With r2SCAN, we obtain for fergusonite yttrium niobate a computed band gap of 4.1 eV. As measured, it has a band gap of 4.56 eV (monoclinic fergusonite, powder, 300 K, diffuse reflectance).

With r2SCAN+D3(BJ)-ATM, we obtain for Sr2Pd3In intermetallic in R-3m a computed band gap of 0.0 eV.